Calculated properties

BaCdS2O8 (space group R-3) by DFT-LDA => mean high-frequency relative permittivity 2.975, polarization-averaged long-wavelength refractive index 1.725, refractive index difference ne − no -0.019
Sr6AsN (space group C2/m) by GGA-PBEsol => lowest optical-branch frequency at the BZ center (negative for an imaginary mode) 52.18 cm⁻¹
Zr4BN3 (space group Pm-3m) by mBEEF => density of states within about 0.2 eV of the Fermi energy 0.300 states/eV per atom
CaSe3Sn2 (space group P-3m1, No. 164) by TPSS => calculated minimum direct band gap 0.380 eV
half-Heusler GaPtTa, +1% uniaxial strain along [110] by PET-OMAD-S (machine-learned potential) => average volume per atom 18.0 Å3/atom
InN6Sc3Y2 (space group Pmmm, No. 47) by PET-MAD-S 1.6 (machine-learned potential) => average volume per atom 12.7 Å3/atom
CGe5Si2 (space group P3m1, No. 156), -1.5% uniaxial strain along [11-20] by r²SCAN => lowest optical-branch frequency at the BZ center (negative for an imaginary mode) 62.97 cm⁻¹
LaNbS4 (space group C2/c, No. 15) by AM05 (remark: doubtful: it includes the strain energy of another functional's geometry) => ΔEf -1.32 eV per atom
Au3BLa (space group Pm-3m, No. 221) by GGA-PBEsol => average volume per atom 18.6 Å3/atom
CdLu2O6Si (space group R-3, No. 148) by GGA-PBEsol => static dielectric constant κ 15.1
La5YAu4In2 (space group I4mm) by r²SCAN (remark: doubtful: the average over energy may be far from the value at the Fermi level itself, and can even change the other way) => density of states within about 0.4 eV of the Fermi energy 0.802 states/eV per atom
Cu2RhTi (space group I4/mmm, No. 139) by DFT-LDA (remark: doubtful: differences from other cells or methods may come from unequal k-meshes, smearings or other settings; without LO-TO splitting) => highest Γ-point phonon frequency 272 cm⁻¹
Rb2CaMgSb2 (space group P-4m2) by r²SCAN => electron effective mass m* 0.19 m₀
Bi2O2Se (space group I4/mmm, No. 139) by MS0 => ΔEf -0.93 eV per atom [measured: formation enthalpy = -437.7 kJ/mol (298 K, temperature dependence of measured decomposition pressure)]
SiTi2Zn (space group P4/mmm, No. 123) by rMS-RPBEl => calculated electronic band gap 0.00 eV
GaAl5P6 (space group P-4m2), at 4 GPa by r2SCAN-L => calculated electronic band gap 1.77 eV
ordered Zn0.25Hg0.75Se (space group Amm2, No. 38) by r²SCAN (remark: without LO-TO splitting) => highest Γ-point phonon frequency 188 cm⁻¹
RuTi2Zn (space group P4/mmm, No. 123) by PET-OMat-S (machine-learned potential) => C44 68.04 GPa, isotropic Poisson ratio (VRH) 0.300, polycrystalline longitudinal sound velocity 5.694 km/s, transverse sound velocity vt of the polycrystalline aggregate 3.041 km/s, Debye characteristic temperature from elastic data 409.3 K
LaOsSi3 (space group Fmm2) by PET-OMAD-S (machine-learned potential) => average volume per atom 17.8 Å3/atom
Ag2InS4Sc (space group I-4, No. 82), +2.4% shear strain between [001] and [100] by r²SCAN => calculated electronic band gap 1.92 eV
Sr2RuHgO6 (space group C2/m) by r²SCAN => lowest optical-branch frequency at the BZ center (negative for an imaginary mode) -93.32 cm⁻¹
NbTiVW (space group F-43m, No. 216), at 6 GPa by AM05 => average volume per atom 15.1 Å3/atom
Zr2RuPd (space group Fm-3m) by HSE => compression modulus 171 GPa
Au3Se2TaTe2 (space group Cmm2, No. 35) by HSE => calculated minimum direct band gap 2.079 eV